DFT results

## Mg₂H₄MoWO₁₀ [P1]
PET-OMAD-S (machine-learned potential) results
vt (polycrystal): 2.748 km/s
ΘD (elastic): 400.0 K

## AlGa₃AsP₂Sb [Aem2], point defect Hg_Al, 1 out of 4
DFT (PBEsol) results
unit-cell edge length a: 8.057 Å
b: 7.913 Å
unit-cell edge length c: 11.49 Å
average distance from the dopant site to its 4 nearest neighbors: 2.530 Å
per-atom volume change ΔV/V0: 0.916 %

## RuCoNi [P21/m], (001) surface, 12.3 Å film
RPBE results
magnetization M: 0.72 μB per atom

## TiSSe, neutral point defect V_Ti in a sheet, 36-atom supercell, referenced to the pure elements
DFT (PBEsol) results
remark: doubtful
energy of formation: 6.14 eV

## ordered Hf₀.₅Zr₀.₅C [R3̄m], (101̄0) surface, film thickness 3.8 Å
DFT (PBE) results
E_vac − E_VBM: 3.61 eV

## BaHfO2S [P4mm], neutral Hf interstitial, 30-atom cell
DFT (r2SCAN) results
remark: doubtful
net μ_spin per cell: 0.226 μ_B
max. atomic spin moment ms: 0.180 μ_B

## Al₂O₃ (aluminum(III) oxide) [R3̄], neutral point defect V_Al (site 3 of 3), 40 atoms per supercell
DFT (PBE) results
net μ_spin per cell: 2.999 μ_B
max. atomic spin moment ms: 0.436 μ_B

## Ti₂FeS₄ [C2/m], (001) surface, film thickness 10.1 Å
DFT (r2SCAN) results
remark: doubtful: it includes the strain energy of another functional's geometry
E_surf: 1.74 J/m²

## Mn₃CrTe₄ [P3̄m1], (101̄0) surface, film thickness 10.7 Å
DFT (PBE) results
remark: not the ground state
electron work function: 4.53 eV

## YTaO₄ (yttrium orthotantalate) [P2₁], (100) surface, film thickness 5.2 Å
RPBE results
EA: 3.37 eV

## ordered SnS₁.₅Te₀.₅ [Ima2]
PET-OMAD-S (machine-learned potential) results
formation energy per atom: -0.32 eV per atom

## Zn₂CdMg₃O₆ [P3m1], point defect N_O (site 2 of 6), with 16.7% nitrogen
HSEsol results
remark: doubtful
net μ_spin per cell: 0.998 μ_B
max. atomic spin moment ms: 0.664 μ_B

## Sn₃Ni₂Pd₄ [Amm2]
DFT (r2SCAN) results
density of electronic states g(E) within roughly 0.4 eV on either side of the Fermi level: 0.330 states/eV per atom

## Pb₄Pt [Ccce], (001) surface, film thickness 13.4 Å
optB88-vdW results
calculated bandgap: 0.00 eV
experiment: bulk Pb4Pt (P4/nbm): band gap 0 eV (a metal, no gap)

## ordered Hf₀.₂Zr₀.₈O₂ [I4/m], (101) surface, film thickness 8.5 Å
DFT (PBE) results
remark: doubtful: it includes the strain energy of another functional's geometry
E_surf: 1.36 J/m²

## body-centered cubic molybdenum, (001) surface, film thickness 7.9 Å
WC results
remark: doubtful: it includes the strain energy of another functional's geometry
E_surf: 3.61 J/m²
experiment: Mo (bcc, Im-3m): mean surface energy 2.2 J/m²

## ordered Ge₀.₂Si₀.₈ [Cm], neutral point defect Siᵢ, 30-atom cell, Si-rich growth conditions
PET-MAD-S 1.6 (machine-learned potential) results
energy of formation: 4.01 eV

## cubic zirconium(IV) carbide, neutral point defect Nᵢ, 32 atoms per supercell
DFT (PBEsol) results
max. displacement of host atoms: 0.580 Å

## LiCu2Cd [P63/mmc], (10-10) surface, 3.7 Å film
DFT (PBEsol) results
⟨dNN⟩: 2.458 Å
separation of the film's two opposite outermost atomic planes: 2.647 Å
shortest interatomic contact: 2.377 Å

## BiSr₂ [I4/mmm], (100) surface, film thickness 5.0 Å
PBE+D3 results
E_vac − E_VBM: 2.16 eV

## MoW₂Ta [Cmm2], (010) surface, film thickness 11.3 Å
DFT (PBEsol) results
E_surf: 3.23 J/m²

## InAuSb2 [R3m], Mg substituting for In, 1 in 7
PET-OMat-S (machine-learned potential) results
energy of substitution: 0.23 eV

## ordered W₀.₅Mo₀.₅ [Cmmm], (010) surface, film thickness 8.9 Å
vdW-DF results
electron work function: 4.41 eV

## β-zirconium chloronitride, freestanding sheet, 1-layer slab
r2SCAN+rVV10 results
formation energy per atom: -2.19 eV per atom

## WSTe [Pm], freestanding sheet, 2 layers thick
vdW-DF-cx results
remark: doubtful
electron work function: 4.01 eV

## Hf₂S (dihafnium sulfide) [Cmcm], biaxially strained by -0.75% in the (112̄0) plane
DFT (PBE) results
unit-cell edge length a: 3.406 Å
b: 5.814 Å
unit-cell edge length c: 11.70 Å

## Si2SnGe [P4/mmm]
PET-OMAD-S (machine-learned potential) results
mean atomic volume: 19.6 Å3/atom

## Al₂GaIn₃As₆ [P3m1], neutral point defect Ga_As (site 2 of 6), 36-atom supercell, referenced to the pure elements
SevenNet-l3i5 (machine-learned potential) results
energy of formation: 1.56 eV

## cubic Ag2O [Pn-3m]
optB88-vdW results
mean atomic volume: 18.6 Å3/atom
experiment: volume 17.50 Å³/atom (diffraction)

## CuBaP [P6₃/mmc]
DFT-LDA results
density of electronic states g(E) within roughly 0.4 eV on either side of the Fermi level: 0.264 states/eV per atom

## Sn₃Ge₆Se₂S₄Te₃ [Cm]
GLLB-SC results
remark: doubtful
harmonic mean of the directional hole effective masses: 0.155 m_e

## Na₂CO₃ (disodium carbonate) [C2/m], point defect B_C, 1 out of 8
r2SCAN+rVV10 results
remark: doubtful: it includes the strain energy of another functional's geometry
energy of substitution: -0.61 eV